GeBi2SeTe3 (space group Imm2); PET-OMAD-S (machine-learned potential); ΔHf -0.1 eV atom⁻¹
InGaAl2Sb4 (space group No. 25); DFT-r2SCAN; ΔHf -0.2 eV atom⁻¹
PbSi3Ge4 (space group No. 156); DFT-PBE; ΔHf 0.2 eV atom⁻¹
norsethite BaMgC2O6 (space group No. 166), R32 phase prior to relaxation; DFT-PBE; ΔHf -2.2 eV atom⁻¹; vs experimental value: formation enthalpy -2351 kJ/mol (powder, 298.15 K, temperature dependence of the solubility product)
Na2Bi2O3Se (space group No. 44); DFT (LDA) (remark: doubtful: it includes the strain energy of another functional's geometry); ΔHf -1.2 eV atom⁻¹
ScAuZr2O6 (space group I-42m); DFT-PBEsol; ΔHf -2.7 eV atom⁻¹
TaIrO4 (space group No. 14); DFT (LDA); ΔHf -2.3 eV atom⁻¹
ordered In0.5Al0.5P (space group No. 8); DFT-PBEsol; ΔHf -0.4 eV atom⁻¹
TaNbS5 (space group No. 107); DFT-r2SCAN (remark: doubtful: it includes the strain energy of another functional's geometry); ΔHf -0.6 eV atom⁻¹
ordered Cd0.5Zn0.5F2 (space group No. 141); DFT (LDA) (remark: doubtful: it includes the strain energy of another functional's geometry); ΔHf -2.3 eV atom⁻¹
TaNbC2 (space group P-6); PET-OMAD-S (machine-learned potential); ΔHf -0.2 eV atom⁻¹
GaAl5P6 (space group No. 8); PBE+D3(BJ) (remark: doubtful: it includes the strain energy of another functional's geometry); ΔHf -0.6 eV atom⁻¹
GaAlAsSb (space group No. 160); DFT-PBEsol (remark: doubtful: it includes the strain energy of another functional's geometry); ΔHf -0.2 eV atom⁻¹
HfVN2 (space group R-3m); DFT-r2SCAN; ΔHf -1.6 eV atom⁻¹
CoAgAl (space group No. 107); MACE-MPA-0 (machine-learned potential); ΔHf -0.1 eV atom⁻¹
HfPdSe4 (space group P2/m); PET-OMAD-S (machine-learned potential) (remark: doubtful: it includes the strain energy of another functional's geometry); ΔHf -0.7 eV atom⁻¹